First-principles data

Ca3In6BiSb2 [C2/m, #12] by PBEsol → lattice constant a 11.89 Å, lattice constant b 6.532 Å, lattice constant c 8.150 Å, density 6.654 g/cm³, mean distance to the nearest neighbour 3.183 Å, β of the conventional cell 95.72 °
KAgZrF6 [P312, #149], under 5 GPa by r2SCAN → lattice constant a 6.036 Å, lattice constant c 4.454 Å, density 4.161 g/cm³, mean distance to the nearest neighbour 2.108 Å, shortest distance from Ag to its first shell of neighbours 2.409 Å, longest distance from Ag to its first shell of neighbours 2.409 Å
Co4NiPtGa6 [I4/mmm, #139] by r2SCAN → lattice constant a 3.887 Å, lattice constant c 19.35 Å, density 10.32 g/cm³, mean distance to the nearest neighbour 2.491 Å, shortest distance from Ga to its first shell of neighbours 2.461 Å, longest distance from Ga to its first shell of neighbours 3.049 Å
L12 PdCu3 [Pm-3m] by r2SCAN → lattice constant a 3.672 Å, density 9.963 g/cm³, mean distance to the nearest neighbour 2.596 Å [experimental value: a = 3.7 Å (L1_2 (AuCu3 type), composition approximate)]
TaBrCl [P3m1] by r²SCAN+D3(BJ) (remark: doubtful: the cells may be in different spin or electronic states, so their differences needn't come from the stated change) → lattice constant a 3.201 Å, lattice constant c 7.000 Å
IrRh2 [Immm, #71] by r2SCAN → lattice constant a 2.697 Å, lattice constant b 3.816 Å, lattice constant c 8.080 Å, density 15.89 g/cm³, mean distance to the nearest neighbour 2.673 Å
LaGa [P21/m, #11] by PBEsol → lattice constant a 4.460 Å, lattice constant b 4.171 Å, lattice constant c 6.112 Å, density 6.531 g/cm³, mean distance to the nearest neighbour 2.877 Å, mean distance from Ga to its 2 nearest neighbours 2.575 Å
Sc2MnAgC [P4/mmm, #123], under uniaxial strain of +1% in the [001] direction by r2SCAN → lattice constant a 4.562 Å, lattice constant c 3.935 Å, density 5.368 g/cm³, mean distance to the nearest neighbour 2.302 Å, shortest distance from Mn to its first shell of neighbours 1.967 Å, longest distance from Mn to its first shell of neighbours 1.967 Å
NaCl-type hafnium(IV) carbide by r2SCAN → lattice constant a 4.634 Å, density 12.72 g/cm³, mean distance to the nearest neighbour 2.317 Å, mean distance from C to its 6 nearest neighbours 2.317 Å [experimental value: a = 4.64 Å (powder, X-ray diffraction), density 12.65 g/cm³ (ceramic)]
HgSnAs2 [I-42d, #122] by r2SCAN → lattice constant a 6.147 Å, lattice constant c 12.08 Å, density 6.828 g/cm³, mean distance to the nearest neighbour 2.640 Å, mean distance from As to its 4 nearest neighbours 2.646 Å
Pd2Ni4ZnCd5 [I4/mmm, #139], under 4.5 GPa by r2SCAN → lattice constant a 4.152 Å, lattice constant c 20.12 Å, density 10.29 g/cm³, mean distance to the nearest neighbour 2.630 Å, shortest distance from Cd to its first shell of neighbours 2.547 Å, longest distance from Cd to its first shell of neighbours 3.171 Å
AlInN2 [P-4m2, #115] by r2SCAN → lattice constant a 3.292 Å, lattice constant c 4.719 Å, density 5.514 g/cm³, mean distance to the nearest neighbour 1.975 Å, shortest distance from N to its first shell of neighbours 1.920 Å, longest distance from N to its first shell of neighbours 2.143 Å
TaCrC [P3m1], +1.5% biaxial strain in the (11-20) plane by r2SCAN → lattice constant a 3.028 Å, lattice constant c 4.603 Å, density 11.26 g/cm³, mean distance to the nearest neighbour 2.045 Å, shortest distance from Cr to its first shell of neighbours 1.983 Å, longest distance from Cr to its first shell of neighbours 2.013 Å
Ti2Ru2CN [Imm2, #44] by r2SCAN → lattice constant a 4.129 Å, lattice constant b 4.230 Å, lattice constant c 8.119 Å, density 7.586 g/cm³, mean distance to the nearest neighbour 2.003 Å
Al3InS6 [Cm, #8], (001) in-plane biaxial strain of +2% by r2SCAN → lattice constant a 12.83 Å, lattice constant b 6.908 Å, lattice constant c 7.004 Å, density 2.437 g/cm³, mean distance to the nearest neighbour 2.264 Å, shortest distance from Al to its first shell of neighbours 2.206 Å
Sc4As3S [Cmmm, #65] by r2SCAN → lattice constant a 7.659 Å, lattice constant b 10.82 Å, lattice constant c 3.828 Å, density 4.571 g/cm³, mean distance to the nearest neighbour 2.704 Å